[Boltzmann equation in PET-MAD, on a structure that the potential relaxed and DFT didn't] Hg₂PbTe₂Br₂ (#24), temperature: 300: mean lattice thermal conductivity at 300 K by the Boltzmann equation in a learned potential = 0.35 W/(m K), lattice thermal conductivity in its best direction at 300 K by the Boltzmann equation in a learned potential = 0.51 W/(m K), lattice thermal conductivity in its worst direction at 300 K by the Boltzmann equation in a learned potential = 0.27 W/(m K), ratio of the best direction's lattice thermal conductivity to the worst's at 300 K by the Boltzmann equation in a learned potential = 1.91, mean lattice thermal conductivity with one isotope of each element at 300 K by the Boltzmann equation in a learned potential = 0.35 W/(m K), mean width of the phonons, as a share of their frequency, at 300 K by the Boltzmann equation in a learned potential = 5.6 %
[r²SCAN, of the electrons alone] NbHgO₃ (#2): birefringence = 0.431, refractive index = 2.382
[GGA-PBE] AuIrTh (#139): net magnetic moment = 0.0 μB per atom
[r²SCAN] AlK₂F₅ (#123): volume = 16 Å³ per atom [lab value: volume 16.45 Å³/atom (diffraction)]
[r²SCAN+rVV10] Bi₂PbAgK₄ (#6): formation energy = -0.4 eV per atom
[r²SCAN] Zn₅La₂NaI₂ (#166): net magnetic moment = 0.0 μB per atom
[r²SCAN] CaSiH (#63): volume = 17 Å³ per atom
[r²SCAN] Sn₆NiLu₂ (#65): width of the hyperbolic range of photon energy = 0.00 eV, chroma C* = 4, lightness L* = 83, redness a* = 0.00, yellowness b* = 4, least plasma energy over polarisations = 3.51 eV